Simulation summary

## K5CoSeO2 (P4/mmm)
r²SCAN results
V/N: 27.2 Å³ per atom

## Ni4Al3 (I4/mmm)
AM05 results
remark: doubtful: it includes the strain energy of another functional's geometry
ΔEf: -0.42 eV atom⁻¹

## CdY2GaO (P4/mmm)
PBEsol results
single-crystal elastic constant C33: 131.2 GPa
single-crystal elastic constant C44: 37.26 GPa
ν (Hill average): 0.268
isotropic aggregate VP: 4.793 km s⁻¹
shear sound speed (polycrystalline): 2.699 km s⁻¹
elastic Debye temperature θD: 330.5 K

## SbSe2 (C2/m), +2% biaxial strain in the (001) plane
HSE06+D3 results
strain along the (001) plane normal: -2.169 %

## Ga2K2As3 (P2_1/c), uniaxially strained by +2.25% along [100]
PBEsol results
minimum optical phonon frequency ω_min at the Γ point (imaginary modes negative): 27.42 cm^-1

## Mn3Cu3Se8 (R-3m), spins 120° order
r²SCAN results
largest on-site spin moment: 3.510 μB

## Al5AuMoTa (Pmm2), (100) in-plane biaxial strain of +1%
AM05 results
V/N: 15.5 Å³ per atom

## MnFe5Co6 (Cmmm)
HSE06 results
remark: doubtful: it includes the strain energy of another functional's geometry
ΔEf: 0.10 eV atom⁻¹

## fergusonite lutetium orthotantalate (C2/c), (001) in-plane biaxial strain of -0.5%
PBEsol results
me*: 1.50 m_0

## Cr5Te6Se2 (C2/m)
HSE06 results
theoretical bandgap: 0.00 eV

## MgCs2Br2Cl2 (I4/mmm)
HSE06 results
cell parameter a: 5.191 angstrom
lattice parameter c: 17.79 angstrom
crystallographic density Dx: 3.608 g/cm3
mean NN distance: 2.898 angstrom

## ZrFeRhIn (F-43m)
r²SCAN results
incompressibility: 178 GPa

## C13H10N4O5 (C2), (010) in-plane biaxial strain of +1.5%
PET-MAD-S 1.6+D3(BJ) (machine-learned potential) results
V/N: 9.8 Å³ per atom
expt.: unstrained C13H10N4O5 (C2): volume = 9.89 Å³/atom (120 K, diffraction)

## MoNi2Ga (P4/mmm)
PET-OMat-S (machine-learned potential) results
remark: without LO-TO splitting
highest optical phonon frequency at Γ: 234 cm^-1

## Mn8CdCaAs4 (P2/m)
HSE12 results
density of electronic states g(E) within roughly 0.4 eV on either side of the Fermi level: 0.226 states/eV per atom
DOS spin polarization near EF: -18.52 %
largest on-site spin moment: 4.240 μB

## B2 AlPt (Pm-3m)
WC results
V/N: 14.4 Å³ per atom

## 1T-vanadium(IV) telluride (P-3m1), (0001) in-plane biaxial strain of -3%
r²SCAN+rVV10 results
remark: doubtful
strain-induced change in total energy: 8.791 meV per atom
average in-plane stress (σxx + σyy)/2 (tensile > 0): -2.138 GPa

## VNi7 (I4/mmm)
r²SCAN results
density of electronic states g(E) within roughly 0.2 eV on either side of the Fermi level: 1.205 states/eV per atom

## SnMgLi2Te4 (I-4)
PET-OMat-S (machine-learned potential) results
V/N: 33.7 Å³ per atom

## α-Al4SiC4, P = 1.5 GPa
PBEsol results
me*: 0.32 m_0

## FrMnP (P4/nmm)
SCAN0 results
net spin moment: 0.00 μB/atom

## ordered SrSi0.5Ge0.5H6 (R-3m), (0001) in-plane biaxial strain of +1.2%
HSE06 results
theoretical minimum vertical band gap: 3.214 eV
strain-induced change in total energy: 0.609 meV per atom
average in-plane stress (σxx + σyy)/2 (tensile > 0): 0.970 GPa

## C28H26N4S4 (P-1), P = 1.5 GPa
r²SCAN+D3(BJ) results
remark: without LO-TO splitting
highest optical phonon frequency at Γ: 3127 cm^-1

## C4H10F4GeS2 (P2_1/c)
rVV10 results
remark: without LO-TO splitting
highest optical phonon frequency at Γ: 3104 cm^-1

## RuVTi2N4 (P-6m2)
PET-OMat-S (machine-learned potential) results
remark: without LO-TO splitting
highest optical phonon frequency at Γ: 638 cm^-1

## PdMo (Pm-3m)
MEAM (force field) results
V/N: 15.1 Å³ per atom

## ordered Mg0.5Hg0.5S0.25Se0.75 (R3m), uniaxially strained by +1.5% along [1-100]
r²SCAN results
strain-induced change in total energy: 0.825 meV per atom
uniaxial stress (tension positive): 0.678 GPa

## Ta2Nb2CN (P3m1)
PBEsol results
V/N: 13.5 Å³ per atom

## Lu3ScSb4 (Pm-3m)
rMS-RPBEl results
V/N: 27.5 Å³ per atom

## aluminum(III) oxide (Al2O3) (Pnma)
HSE06 results
V/N: 11.2 Å³ per atom
expt.: Al2O3 (R-3c): volume = 8.47 Å³/atom (diffraction)

## Zn7S3Se4 (Imm2), (001) in-plane biaxial strain of -0.5%
HSE06 results
theoretical minimum vertical band gap: 2.579 eV

## Ti2Pt6B (Fm-3m)
PET-OMat-S (machine-learned potential) results
ΔEf: -0.59 eV atom⁻¹